| Compound | Space group | System | Functional | Result | expt. |
|---|---|---|---|---|---|
| CoNi3 | R-3m | +2.4% biaxial strain in the (0001) plane | DFT (PBEsol) | density of states within about 0.2 eV of the Fermi level 1.316 states/eV per atom; mean Fermi velocity 2.770 10⁵ m/s; spin polarisation near the Fermi level -74.40 %; largest spin moment on one atom 1.734 μB; energy relative to the unstrained cell 17.96 meV/atom; mean in-plane stress, positive in tension 10.76 GPa | unstrained CoNi3 (alloy, Fm-3m): ordered moment = 1.9 μB (for Co, neutron diffuse scattering) |
| rhombohedral TaWMoN₃ | #146 | - | GAM | density of states within about 0.2 eV of the Fermi level 0.515 states/eV per atom | - |
| hexagonal BaNiZnH₆ | #187 | - | DFT (PBEsol) | density of states within about 0.2 eV of the Fermi level 0.105 states/eV per atom; shear modulus (Hill average) 38.12 GPa; Young's modulus (Hill average) 94.49 GPa; Poisson's ratio (Hill average) 0.239; longitudinal speed of sound in a polycrystal 4.716 km/s; transverse speed of sound in a polycrystal 2.761 km/s | - |
| rhombohedral Li₂Hg₂PSb | #160 | -1% uniaxial strain along [1-100] | r2SCAN meta-GGA | density of states within about 0.2 eV of the Fermi level 0.064 states/eV per atom; energy relative to the unstrained cell 0.396 meV/atom; uniaxial stress, positive in tension -0.579 GPa | - |
| trigonal Ga₂AlPSb₂ | #156 | - | DFT (PBEsol) | density of states within about 0.2 eV of the Fermi level 0.047 states/eV per atom; shear modulus (Hill average) 32.60 GPa; Young's modulus (Hill average) 82.50 GPa; elastic constant C11 103.8 GPa; elastic constant C12 36.28 GPa; elastic constant C13 31.27 GPa | - |
| NbCuRhAl | P4mm | - | HSE06 hybrid DFT | density of states within about 0.2 eV of the Fermi level 0.487 states/eV per atom; mean Fermi velocity 4.658 10⁵ m/s | - |
| rhombohedral Mg₂Co₃Ga | #166 | - | PBEsol+SOC | density of states within about 0.2 eV of the Fermi level 0.875 states/eV per atom; largest spin moment on one atom 1.316 μB; largest orbital moment on one atom, in size 0.087 μB | - |
| Ru2Si | P-62m | on the lattice of Co2Si | PBEsol+SOC | density of states within about 0.2 eV of the Fermi level 0.581 states/eV per atom | - |
| LaAu4ZnIn | I-4m2 | on the lattice of SrAu4ZnIn | HSE06 hybrid DFT | density of states within about 0.2 eV of the Fermi level 0.358 states/eV per atom | - |
| trigonal ordered SnS₁.₅Te₀.₅ | #156 | - | DFT-LDA | density of states within about 0.2 eV of the Fermi level 0.294 states/eV per atom | - |
| D0a TiCu₃ | - | -1.5% uniaxial strain along [100], other dimensions held | DFT (PBEsol) | density of states within about 0.2 eV of the Fermi level 0.640 states/eV per atom; energy relative to the unstrained cell 2.623 meV/atom; uniaxial stress, positive in tension -4.703 GPa | - |
| rhombohedral Zr₂GaC | #160 | - | r2SCAN meta-GGA | density of states within about 0.2 eV of the Fermi level 0.311 states/eV per atom; mean Fermi velocity 5.306 10⁵ m/s; Drude plasma energy (mean over directions) 3.932 eV; Drude plasma energy (in the basal plane) 4.642 eV; Drude plasma energy (along c) 1.814 eV; resistivity times mean free path, ρλ (mean over directions) 19.44 10⁻¹⁶ Ω m² | - |
| cubic ZnAu₂Sn | #225 | on the lattice of MgAu2Sn | mBEEF | density of states within about 0.2 eV of the Fermi level 0.369 states/eV per atom; mean Fermi velocity 11.71 10⁵ m/s | - |
| tetragonal TaTiSb | #129 | on the lattice of HfTiSb | HSE12s | density of states within about 0.2 eV of the Fermi level 0.532 states/eV per atom | - |
| rhombohedral Ti₂PdN | #160 | - | HSE06 hybrid DFT | density of states within about 0.2 eV of the Fermi level 0.590 states/eV per atom; mean Fermi velocity 2.957 10⁵ m/s | - |
| SiP | P63mc | - | r2SCAN+D3(BJ) | density of states within about 0.2 eV of the Fermi level 0.274 states/eV per atom; mean Fermi velocity 8.068 10⁵ m/s; energy relative to the R-3m structure 226.7 meV/atom | - |